{"compound": "ordered Hf₀.₅Ti₀.₅S₂", "space_group": "No. 7", "method": "TPSS", "remark": "doubtful: it includes the strain energy of another functional's geometry", "enthalpy of formation [eV atom⁻¹]": -1.3}
{"compound": "KCoO₂", "space_group": "No. 122", "method": "LDA", "largest on-site spin moment [μB]": 2.320}
{"compound": "high-temperature clinoenstatite (MgSiO₃)", "system": "(001) biaxial strain, ε∥ = +1.5%, ε⊥ = 0", "method": "HSE06@PBE", "computed smallest direct gap [eV]": 6.356, "experiment": "unstrained MgSiO3 (enstatite, Pbca): band gap 8.8 eV (300 K, normal-incidence specular reflectance)"}
{"compound": "ordered BaGeSe₁.₅Te₁.₅", "space_group": "No. 8", "method": "PBE", "volume [Å³/atom]": 35}
{"compound": "YTaAg₂Cu₈", "space_group": "No. 160", "system": "(0001)-plane biaxial strain: -2%", "method": "r2SCAN", "lattice parameter a [Å]": 4.808, "unit-cell edge length c [Å]": 24.63, "theoretical density [g/cm^3]": 10.04, "average nearest-neighbor distance [Å]": 2.541, "shortest center-to-vertex distance in the Y coordination polyhedron [Å]": 2.827, "maximum first-shell Y–neighbour separation r_max [Å]": 3.143}
{"compound": "Li₃Au", "space_group": "No. 225", "method": "SCAN", "remark": "doubtful", "lowest optical-branch frequency at the BZ center (negative for an imaginary mode) [cm⁻¹]": 169.4}
{"compound": "kotoite (Mg₃B₂O₆)", "system": "(010)-plane biaxial strain: -1.5%", "method": "PET-MAD-S 1.6 (machine-learned potential)", "volume [Å³/atom]": 9, "experiment": "unstrained Mg3B2O6 (Pnnm): volume 9.29 Å³/atom (diffraction)"}
{"compound": "SnSi5C2Ge4", "space_group": "Cm", "system": "+1.6% uniaxial strain along [100]", "method": "SCAN", "near-Fermi-level density of states (DOS, window half-width ≈ 0.4 eV) [states/eV per atom]": 0.047, "elastic strain energy [meV/atom]": 2.101, "longitudinal stress in uniaxial tension (+) or compression (−) [GPa]": 2.398}
{"compound": "NiAl5", "space_group": "Amm2", "method": "PBEsol", "near-Fermi-level density of states (DOS, window half-width ≈ 0.2 eV) [states/eV per atom]": 0.438}
{"compound": "LiRhIn₂", "space_group": "No. 225", "method": "PET-MAD-S 1.6 (machine-learned potential)", "remark": "without LO-TO splitting", "ω_max(Γ) [cm⁻¹]": 340}
{"compound": "In₂GaAs₃", "space_group": "No. 119", "method": "PET-OMat-S (machine-learned potential)", "enthalpy of formation [eV atom⁻¹]": -0.3}
{"compound": "ordered Cd₀.₅Zn₀.₅Se₀.₅Te₀.₅", "space_group": "No. 160", "method": "PBE", "enthalpy of formation [eV atom⁻¹]": -0.6}
{"compound": "YSc₂AlN₄", "space_group": "No. 160", "method": "SevenNet-l3i5 (machine-learned potential)", "volume [Å³/atom]": 12}
{"compound": "W3Mo", "space_group": "Pm-3m", "method": "r2SCAN", "enthalpy of formation [eV atom⁻¹]": 0.5}
{"compound": "MnFeNi₂", "space_group": "No. 47", "system": "in the MnFePt₂ lattice", "method": "revPBE", "near-Fermi-level density of states (DOS, window half-width ≈ 0.4 eV) [states/eV per atom]": 0.918, "largest on-site spin moment [μB]": 3.571}
{"compound": "PtNi3Al4", "space_group": "Cmmm", "system": "+4.5% shear strain between [001] and [010]", "method": "rev-vdW-DF2", "near-Fermi-level density of states (DOS, window half-width ≈ 0.2 eV) [states/eV per atom]": 0.371}